1. NaAlSSe(11-20) (space group R3m, no. 160), 5.4 Å film: DFT-LDA computed energy band gap 1.57 eV
2. MnNbSi2(001) (space group P2_1, no. 4), 4.8 Å film: DFT (PBEsol) (remark: doubtful) computed energy band gap 0.00 eV
3. CdHgZn2S4(11-20) (space group P3m1, no. 156), 7.9 Å film: HSE06@PBE computed energy band gap 2.78 eV
4. Hf2Ge3SiN8 (space group Pm): HSE06 hybrid DFT computed energy band gap 3.08 eV
5. NiAl2(100) (space group C2/m, no. 12), 18.9 Å film: DFT (PBEsol) computed energy band gap 0.00 eV
6. ZrNCl (space group R-3m): r2SCAN+D3(BJ) computed energy band gap 2.06 eV [experiment: band gap = 2.5 eV]
7. Al4P2AsSb(010) (space group Cm, no. 8), 4.1 Å film: PBE+D4 computed energy band gap 2.02 eV
8. hafnium titanate (HfTiO4) (space group P-42_1m, no. 113): HSEsol computed energy band gap 3.93 eV [experiment: HfTiO4 (orthorhombic, Pbcn): optical gap = 3.42 eV (film, annealed, indirect allowed transition, XPS Hf:Ti 0.38:0.62, optical absorption)]
9. SnSi5(010) (space group Imm2, no. 44), 5.9 Å film, hydrogen-capped: PW91 computed energy band gap 1.14 eV
10. β-TaNO (space group P21/c), (001) surface, 7.7 Å film: PBE0@PBE computed energy band gap 3.89 eV [experiment: bulk TaNO (P21/c): band gap = 2.4 eV]
11. Ir2Ni (space group P-3m1, no. 164): DFT (PBE) computed energy band gap 0.00 eV
12. orthorhombic cadmium stannate(010), 5.0 Å film: DFT (PBEsol) computed energy band gap 0.95 eV
13. HfZrN2(110) (space group P4/mmm, no. 123), 11.3 Å film: rVV10 computed energy band gap 0.00 eV
14. gold(III) oxide (Au2O3) (space group Fdd2, no. 43), (010) surface plane, 12.8 Å film: DFT (PBEsol) computed energy band gap 0.24 eV
15. Na2LiAg2F5 (space group Imm2, no. 44): DFT (PBE) computed energy band gap 0.85 eV
16. Be3CdS2Te2(11-20) (space group R3m, no. 160), 7.8 Å film: DFT (PBE) computed energy band gap 1.92 eV
17. CoPd(001) (space group C2/m, no. 12), 13.1 Å film: DFT (PBEsol) computed energy band gap 0.00 eV [experiment: bulk Pd0.5Co0.5 (alloy): band gap = 0 eV (metallic, no gap)]
18. NiAs-type magnesium telluride (space group P6_3/mmc, no. 194): HSEsol computed energy band gap 1.49 eV [experiment: MgTe (phase not stated): band gap = 3.6 eV]
19. InGaNAs (space group Pm, no. 6): DFT (PBE) computed energy band gap 0.00 eV
20. La4SeSO12 (space group C2, no. 5): HSE06@PBE computed energy band gap 5.63 eV
21. SnSi7Ge8 (space group F-43m, no. 216): HSE06 hybrid DFT computed energy band gap 0.96 eV
22. In2SeS (space group Pmn21), (100) surface, 6.1 Å film: BLYP+D3 computed energy band gap 0.68 eV
23. TiSiC2 (space group R3m, no. 160): HSEsol computed energy band gap 2.04 eV
24. Pb5S4Se(100) (space group I4/mmm, no. 139), 4.2 Å film: HSE06 hybrid DFT computed energy band gap 2.33 eV